| Crystal | Space group | System | Theory | Remark | Result | experiment |
|---|---|---|---|---|---|---|
| Sr2ZnSbBi | Cmc2_1, #36 | - | optB88-vdW | doubtful: the gap is so narrow that the bands may be inverted | conduction-band effective mass 0.06 m0 | - |
| LiNbO3-type TiFeO3 | - | - | r²SCAN | - | average volume per atom 10 Å^3/atom | TiFeO3 (R-3): volume 10.53 Å³/atom (diffraction) |
| InGa2Al3P6 | P3m1 | - | HSE06 | - | bulk modulus 85 GPa | - |
| rhodium gallium sulfide RhGaS | Pmn2_1, #31 | uniaxially strained by +1% along [010] | AM05 | - | strain energy 0.894 meV atom⁻¹; stress along the uniaxial loading direction (positive for tension) 1.788 GPa | - |
| cesium aluminum silicide CsAlSi | P-6m2, #187 | - | AM05 | - | lowest optical-branch frequency at the BZ center (negative for an imaginary mode) 70.90 1/cm | - |
| silver zinc indium selenide AgZn3InSe5 | P1, #1 | with the lattice vectors of AgZn3InS5 | r2SCAN0 | doubtful: a control may not isolate what it is meant to, or may not be quite as described | calculated Eg (direct) 3.197 eV | - |
| Mg2HfS3O | Cm, #8 | - | r²SCAN | - | static dielectric constant ε0 12 | - |
| Al-Zr-Sn compound AlZr2Sn | I4/mmm, #139 | - | MACE-MPA-0 (machine-learned potential) | - | ΔHf -0.4 eV per atom | - |
| Nb-Cu-Zn compound NbCuZn | P-6m2, #187 | with the lattice vectors of NbIrZn | HSE06 | - | mean density of states in a window of roughly ±0.2 eV centred on EF 0.532 states/eV per atom; mean Fermi velocity ⟨vF⟩ 3.634 10⁵ m/s | - |
| scandium copper gold carbide Sc2CuAuC | P4/mmm, #123 | P = 4 GPa | LDA | - | calculated energy band gap 0.0 eV | - |
| Na2Li2Cl3Br | P4/mmm | - | r²SCAN | - | conduction-band effective mass 0.41 m0 | - |
| BaSrCrTaO6 | F-43m, #216 | P = 6 GPa | mBJ | not the ground state | net spin moment 0.3 μB per atom | - |